palladium(II) oxide in Fm-3m by DFT (PBE) => volume per atom 11.7 Å3/atom [experimental value: PdO (P42/mmc): volume = 12.23 Å³/atom (diffraction)]
YAlTaNbO8 in P2, uniaxial [010] strain of +2%, laterally clamped by DFT (PBE) => average nearest-neighbour interatomic distance 1.943 angstrom, shortest Y–X distance (X in the first shell) 2.201 angstrom, maximum first-shell Y–neighbour separation r_max 2.335 angstrom
NaLuMn6O8 in R3 by PBE+U => formation energy from the elements -2.10 eV atom⁻¹
tin monosulfide, isolated sheet by hybrid DFT (HSE06) => calculated E_gap 1.50 eV
ZrTiPt2Si4 in Pm, (010) biaxial strain, ε = -1.5% by DFT (PBE) => calculated E_gap 0.00 eV
C in Fd-3m by HSEsol => calculated E_gap 5.20 eV [experimental value: band gap = 5.4 eV (diamond, 300 K)]
BaSrTi2O6 in Amm2, +2.4% biaxial strain in the (001) plane, other dimensions held by SevenNet-l3i5+D3(BJ) (machine-learned potential) => lowest q = 0 optical phonon frequency ν_opt (minus sign if imaginary) -192.7 cm-1
ordered Hf0.25Zr0.75O2 in Amm2, (001) biaxial strain, ε = -1% by DFT (PBEsol) => me* 0.81 m_e
ScInS2Te in Imm2 by DFT (PBE) => Hill shear modulus 4.85 GPa, Hill Young's modulus EH 12.86 GPa
Pb2TiSnO6 in Pmm2 by DFT (PBE) => directionally averaged hole effective mass (harmonic mean) 0.614 m_e
ordered Hf0.5Ti0.5N in P4/mmm by DFT (PBEsol) => formation energy from the elements -1.94 eV atom⁻¹
CaBe2N2 in P-3m1 by PET-MAD-S 1.6 (machine-learned potential) => incompressibility 158 GPa
CsLiZnF4 in P4/mmm, at 2 GPa by mBJ => directionally averaged hole effective mass (harmonic mean) 2.132 m_e
Cu6AlGe in Pmm2, (100) biaxial strain, ε = -1% by DFT (PBEsol) => lattice constant a 4.195 angstrom, cell length b 5.119 angstrom, c lattice constant 4.446 angstrom, calculated density 8.365 g/cm^3, average nearest-neighbour interatomic distance 2.544 angstrom, shortest Cu–X distance (X in the first shell) 2.537 angstrom
Pb2SnZrO6 in P4/mmm by DFT (LDA) (remark: doubtful: it includes the strain energy of another functional's geometry) => formation energy from the elements -2.25 eV atom⁻¹
cubic Heusler Mn3Ga, (001) biaxial strain, ε = -1% by DFT (PBE) (remark: not the ground state) => ⟨vF⟩ 1.494 10⁵ m/s, largest local spin magnetic moment μ_spin 1.315 μ_B, strain energy 0.574 meV/atom, mean biaxial stress (tension positive) -0.828 GPa [experimental value: unstrained Mn3Ga (I4/mmm): ordered moment = 2 μB (powder, for Mn, neutron diffraction)]